| Crystal | Space group | Case | Functional | Result | measured |
|---|---|---|---|---|---|
| Zn3BeS4 | R3m, #160 | - | r²SCANh | cell volume per atom 18.3 Å^3/atom | - |
| Ag2ZnSiTe4 | I-42m, #121 | - | r²SCAN's bands fitted to HSE06's (with spin-orbit coupling) | electronic band gap used (HSE06 hybrid functional, spin-orbit effects included) 0.88 eV | - |
| Bi2Se2S | R-3m | - | r²SCAN+D4 | density 7.13 g/cc; decomposition energy (negative if stable) -2 meV atom⁻¹ | - |
| V3N2 | R-3c, #167 | - | r2SCAN | shear modulus 137 GPa; tensile modulus 356 GPa | - |
| CaF2 (calcium difluoride) | Fm-3m, #225 | - | r2SCAN | mean linear thermal expansion coefficient at 300 K within the full quasi-harmonic approximation (r2SCAN) 20.3 10⁻⁶/K; fraction of the positive contribution to thermal expansion canceled by modes with negative Grüneisen parameters at 300 K (r2SCAN) 0.00 % | linear thermal expansion coefficient 18.85 10⁻⁶/K (at 273 K) |
| RhSbSe | P213, #198 | - | r2SCAN | ε_elec from r2SCAN 19.48 | - |
| CaSc2Se4 | Fd-3m, #227 | - | HSE06 | calculated minimum vertical gap between the valence and conduction bands 2.62 eV | - |
| rhombohedral quicksilver | - | - | vdW-DF-cx | density 13.74 g/cc; DOS(E_F) 0.307 per eV per atom | density 14.193 g/cm³ (rhombohedral A10, 234 K) |
| infinite-layer barium cuprate | - | - | r2SCAN | density 6.41 g/cc; decomposition energy (negative if stable) 66 meV atom⁻¹; crystal binding energy relative to isolated atoms 4.70 eV atom⁻¹; DOS(E_F) 0.09 per eV per atom | - |
| cubic Sc3In | - | - | r2SCAN | site magnetic moment (max.) 0.48 μB; magnetisation μ_0M 0.24 T; modulus of the electron spin polarization P(E_F) 72 %; ferromagnetic stabilization energy relative to the lowest competing magnetic order 11 meV per magnetic atom | Sc3In (P63/mmc): ordered moment 0.045 μB (for Sc, zero-field magnetization extrapolated to T = 0); Sc3In (hexagonal, P63/mmc): saturation moment per atom 0.045 μB |
| BiRhSe | P213, #198 | temperature: 600, bands: hse06, carriers: holes, doping: 19 | strained cells' levels (r²SCAN, without spin-orbit coupling) | DP constant for holes 1.8 eV | - |
| Y4Bi3Te | I4/mmm | - | r2SCAN | variation of reflectance R with polarisation at 633 nm 1 points | - |